VAgCs2S4 [Fddd, #70], geometry from r2SCAN plus rVV10 nonlocal correlation by G₀W₀@r2SCAN, plus r2SCAN's shift by spin-orbit coupling -> calculated least direct gap 3.04 eV
MnBr2 [P-3m1, #164] by r2SCANh -> calculated least direct gap 4.43 eV; vs measured: MnBr2 (P-3m1): band gap 4.4 eV (film, 1 layer, 1.7 K, scanning tunnelling spectroscopy)
ZnHoCsTe3 [Cmcm, #63] by DFT-LDA (remark: 4f levels left out) -> calculated least direct gap 1.14 eV; vs measured: band gap 2.12 eV (orthorhombic, approximate)
cubic BiAgCs2Br6 by B3LYP -> calculated least direct gap 3.54 eV; vs measured: BiAgCs2Br6 (Fm-3m): smallest direct gap 2.5 eV (film, optical absorption)